| Compound | Symmetry | measured | Method | Remark | Result |
|---|---|---|---|---|---|
| K2O (potassium oxide) | Pnma, no. 62 | K2O (Fm-3m): volume = 22.22 Å³/atom (diffraction) | r2SCAN meta-GGA | - | volume per atom 19.8 Å^3/atom |
| lanthanum nickel germanide LaNiGe2 | R-3m, no. 166 | - | HSE06 hybrid DFT | - | computed band gap Eg 0.00 eV |
| TiPt2S3Se3 | P3m1, no. 156 | - | r2SCAN+D3(BJ) | without LO-TO splitting | highest phonon wavenumber at q = 0 (without LO–TO splitting) 338 cm-1 |
| Sc-Pt-Ag compound ScPt2Ag | P4/mmm, no. 123 | - | optB88-vdW | - | formation energy from the elements -0.79 eV atom⁻¹ |